Calculated properties

SevenNet-l3i5 (machine-learned potential) run on monoclinic MgCd₃ZnTe₅ (Cm, no. 8), +1% biaxial strain in the (001) plane finished: volume = 34.9 Å³ per atom
PET-OMat-S (machine-learned potential) run on Co2Al13Sn (Amm2) finished: lowest optical phonon at the zone centre (negative if imaginary) = -52.38 cm⁻¹
r²SCAN run on tetragonal AlNO₄ (I4̄, no. 82) (remark: doubtful: it includes the strain energy of another functional's geometry) finished: energy of formation = -1.09 eV per atom
rev-vdW-DF2 run on orthorhombic Pb₂BiTaO₆ (Pmm2, no. 25), at 1.5 GPa finished: mean electron mass = 0.51 electron masses
MACE-MPA-0 (machine-learned potential) run on trigonal ordered Cd₀.₅Zn₀.₅Se (P3m1, no. 156) finished: volume = 26.9 Å³ per atom
PBEsol run on CuAl3 (C2/m), +1.2% uniaxial strain along [100] finished: density of states within about 0.2 eV of the Fermi level = 0.354 states/eV per atom, energy relative to the unstrained cell = 0.483 meV/atom, uniaxial stress, positive in tension = 0.777 GPa
PBE run on rhombohedral Li₂GeTeO₆ (R3, no. 146), +2% biaxial strain in the (0001) plane, other dimensions held finished: calculated smallest direct gap = 1.605 eV [experimental value: unstrained Li2GeTeO6 (R3): band gap = 4.65 eV (powder, diffuse reflectance)]
LDA run on monoclinic ZrO2 (P21/c) finished: volume = 11.4 Å³ per atom [experimental value: volume = 11.70 Å³/atom (diffraction)]
r²SCAN run on tetragonal KMgAs (P4/nmm, no. 129) (remark: without LO-TO splitting) finished: top optical phonon = 302 cm⁻¹
PET-OMat-S (machine-learned potential) run on tetragonal HfCoNiSi₂ (I4̄m2, no. 119) finished: volume = 13.4 Å³ per atom
PET-OMat-S (machine-learned potential) run on trigonal InGa₅N₆ (P3m1, no. 156), +1.5% biaxial strain in the (0001) plane finished: energy relative to the unstrained cell = 5.814 meV/atom, mean in-plane stress, positive in tension = 4.794 GPa
PBE run on K2Ca2AsBi (P4mm), on the lattice of K2Ca2AsSb finished: shear modulus (Hill average) = 10.06 GPa, Young's modulus (Hill average) = 26.01 GPa, elastic constant C11 = 41.26 GPa, elastic constant C12 = 5.00 GPa, elastic constant C13 = 15.34 GPa